Crystal & Space group & System & Theory & Calculated bandgap energy [eV] & experiment \\
\hline
Hf$_2$ZrSnO$_8$ & Pmm2 & - & DFT (LDA) & 2.30 & - \\
anti-Ruddlesden–Popper Ca4As2O & I4/mmm & - & DFT (r2SCAN) & 1.58 & - \\
wurtzite GaAs & P63mc & on the lattice of AlAs & PBE+D3 & 0.40 & unstrained GaAs (F-43m): band gap 1.43 eV (bulk) \\
TiO$_2$-II & - & - & DFT-PBE & 2.62 & TiO2 (Pbcn): optical gap 3.18 eV (nanostructure, roughly, taken as an indirect gap, at an unstated temperature, by EELS and diffuse reflectance, on a nanocrystalline powder) \\
C$_7$Si$_3$ & R3m & - & DFT (r2SCAN) & 0.20 & - \\
Ni$_5$Ge$_3$ & C2/c & -3% biaxial strain in the (100) plane, other dimensions held & DFT-PBEsol & 0.00 & - \\
ordered In$_{0.5}$Ga$_{0.5}$S & R3m & - & GW (G0W0 from PBE) & 1.87 & - \\
CoAg & P63/mmc & no spin & DFT-PBEsol & 0.00 & - \\
CaCuP & P6$_3$/mmc & +1.5% uniaxial strain along [0001] & DFT (LDA) & 0.00 & CaCuP (hexagonal, planar Cu-P sheets, P63/mmc): optical gap 2.5 eV (film, optical transmission and reflection) \\
α-FeSO4 & Cmcm & -2.4% uniaxial strain along [100] & HSE03 & 3.57 & - \\
ordered W$_{0.5}$Mo$_{0.5}$O$_3$ & Pm & +1.5% biaxial strain in the (001) plane & PBE0@PBE & 3.98 & - \\
AgCuMn2As2 & Pm & +0.75% uniaxial strain along [100] & DFT (LDA) & 0.00 & - \\
ordered Au$_3$Sn$_{0.5}$Ge$_{0.5}$ & Pmm2 & -0.8% biaxial strain in the (001) plane & DFT-PBEsol & 0.00 & - \\
WC-type MoP & - & +2% biaxial strain in the (0001) plane & DFT-PBE & 0.00 & unstrained MoP (P-6m2): band gap 0 eV (a metal, no gap) \\
Pb$_3$CGe$_2$ & Cm & - & vdW-DF-cx & 0.00 & - \\
HfSiCSn & R3m & at 3 GPa & DFT-PBE & 0.00 & - \\